* Ge3N4 in P31c: GGA-PBE calculated smallest direct gap 2.423 eV
* Mg6CdZnO8 in P2/m, +1% (010) biaxial strain: HSE06@PBE calculated smallest direct gap 4.317 eV
* GaB2N3 in R32: rVV10 calculated smallest direct gap 0.365 eV
* Cs2Ni3P2I2 in Fmm2, P = 2 GPa: GGA-PBEsol calculated smallest direct gap 1.135 eV
* Ca2ZrTiO6 in I4/m: GW (G0W0 from PBE) calculated smallest direct gap 4.504 eV
* Pb2TeS in R-3m, +1.5% (0001) biaxial strain: PBE0 calculated smallest direct gap 1.670 eV
* B3 AlP: GGA-PBEsol calculated smallest direct gap 2.981 eV [measured: smallest direct gap = 3.62 eV (zincblende, 298 K)]
* w-BN, +1% uniaxial strain parallel to [11-20]: HSE06@PBE calculated smallest direct gap 9.892 eV [measured: BN (hexagonal (h-BN), P63/mmc): smallest direct gap = 6.4 eV (film, 300 K, photocurrent spectroscopy)]